DFT results

SnHfS₄ (Pc); DFT (PBEsol); volume per atom: 20 Å3/atom
BiInS₂ (P3m1), pressurized to 4.5 GPa; rev-vdW-DF2; volume per atom: 28 Å3/atom
NiPtGe₂ (Pmc2₁); DFT (PBEsol); volume per atom: 15 Å3/atom
Ca₃Ag₃PBi₂ (P6̄); r2SCAN+D3(BJ); volume per atom: 24 Å3/atom
B-Ta2O5 (C2/c); r2SCAN meta-GGA; volume per atom: 12 Å3/atom [observed: Ta2O5 (Pmmm): volume = 12.73 Å³/atom (diffraction)]
NbTa₂AsO₁₀ (Amm2), biaxial ε∥ = -1.5%, (001) plane; DFT (PBE); volume per atom: 16 Å3/atom
Ga₃InSc₂N₆ (Pm), biaxial ε∥ = +1%, (001) plane; DFT (PBEsol); volume per atom: 11 Å3/atom
Ga₂ScBN₄ (P3m1); r2SCAN meta-GGA; volume per atom: 11 Å3/atom